DFT results

LaNi2 (space group #227) (using the HfNi2 cell parameters) was studied in PW91, where its DOS within ~0.2 eV of EF equals 0.606 states/eV per atom and its largest local spin magnetic moment μ_spin equals 0.000 Bohr magnetons.

Within PET-MAD-S 1.6 (machine-learned potential), body-centered tetragonal ZnO is found to have a volume per atom of 12.3 Å³/atom. As measured, ZnO (P63mc) has a volume of 11.90 Å³/atom (293 K, diffraction).

Within PBE, Pt2CuAl6 (space group #139) (ε_biax = +1.5% in the (001) plane) (remark: doubtful) is found to have an E_strained − E_unstrained of 3.591 meV atom⁻¹.

LiLaTi2O6 (space group #121) was studied in MACE-MPA-0 (machine-learned potential), where its heat of formation equals -3.16 eV per atom.

Within PBEsol, NbCd3 (space group #221) is found to have a DOS within ~0.2 eV of EF of 0.417 states/eV per atom, an average vF of 4.819 10⁵ m/s, a Hill shear modulus of 55.94 GPa, an aggregate Young's modulus Y (VRH) of 144.0 GPa, a c11 of 163.4 GPa and a c12 of 87.62 GPa.

Cd3ZnS3Se (space group #160) (ε_biax = +2.4% in the (10-10) plane) was studied in PET-OMat-S+D3(BJ) (machine-learned potential), where its volume per atom equals 25.0 Å³/atom.

Within LDA, rhombohedral GeSe (space group #160) is found to have a c33 of 67.14 GPa, a c44 of 50.11 GPa, a νH of 0.216, a longitudinal sound velocity vl (polycrystalline) of 4.252 km s⁻¹, an isotropic aggregate VS of 2.558 km s⁻¹ and a Debye temperature ΘD from the average sound velocity of 304.5 K.

Within LDA, a two-dimensional crystal of HfZr2Se6 is found to have an electron affinity (EA) of 5.35 eV.